Computed values

Nb5W3 in R32 by MS-B86bl → average volume per atom 17.4 Å3/atom
ZnCd$_{5}$Se$_{6}$ in P31m by r²SCAN → average volume per atom 27.7 Å3/atom
Ir$_{2}$CuZn in P4mm, -1.5% uniaxial strain along [100] by LDA → average volume per atom 13.0 Å3/atom
cubic perovskite BaNbO3 in Pm-3m by HSE06 → average volume per atom 13.6 Å3/atom; vs expt.: volume = 13.18 Å³/atom (diffraction)
scheelite-type barium tungstate by LDA → average volume per atom 15.8 Å3/atom
Cs3RbNa2Sb2 in P3m1 by LDA → average volume per atom 40.6 Å3/atom
In$_{2}$AsBi in I$\bar{4}$2d by PET-OMAD-S (machine-learned potential) → average volume per atom 32.7 Å3/atom
PtS in P42/mmc by CHGNet 0.3.0 (machine-learned potential) → average volume per atom 19.2 Å3/atom; vs expt.: volume = 18.36 Å³/atom (diffraction)
SrSnSe$_{2}$ in Cm by HSE06 → average volume per atom 30.0 Å3/atom
GaAl3BAs5 in R3m, +1.5% biaxial strain in the (0001) plane by r²SCAN → average volume per atom 21.6 Å3/atom
FeB-type HfSi in Pnma by r²SCAN → average volume per atom 16.9 Å3/atom; vs expt.: volume = 16.97 Å³/atom (diffraction)
rubidium hexafluorotantalate in Fm$\bar{3}$m, -1% uniaxial strain along [001] by GGA-PBEsol → average volume per atom 25.9 Å3/atom
ordered CaS$_{0.25}$Se$_{0.75}$ in P4/mmm by GGA-PBEsol → average volume per atom 24.6 Å3/atom
CaLaPtCu in P3m1 by HSE03+SOC → average volume per atom 25.7 Å3/atom
Y$_{3}$Ru$_{2}$Ni in P4/mmm by r²SCAN+rVV10 → average volume per atom 19.2 Å3/atom
RbLuTe2 in P63/mmc by r²SCAN → average volume per atom 36.4 Å3/atom
BaAuSn in P$\bar{6}$m2 by GGA-PBEsol → average volume per atom 29.4 Å3/atom
ordered Sn$_{0.25}$Ge$_{0.75}$Se$_{0.25}$S$_{0.5}$Te$_{0.25}$ in Pm by rVV10 → average volume per atom 26.4 Å3/atom
PtMgIn in F$\bar{4}$3m by PET-OMat-S (machine-learned potential) → average volume per atom 21.7 Å3/atom
ZnWSe4 in C2/c, at 1.5 GPa by rVV10 → average volume per atom 24.8 Å3/atom
PbSe2 in Pa-3, +2.4% biaxial strain in the (111) plane by SevenNet-0 (machine-learned potential) → average volume per atom 32.6 Å3/atom
ScPdP in P$\bar{6}$2m by r²SCAN → average volume per atom 15.8 Å3/atom
NiAs-type SnCu, -2.4% biaxial strain in the (10-10) plane by PET-OMAD-S (machine-learned potential) → average volume per atom 17.8 Å3/atom; vs expt.: unstrained SnCu (P63/mmc): volume = 19.33 Å³/atom (diffraction)
PtAu in P4/nmm by GGA-PBEsol → average volume per atom 16.0 Å3/atom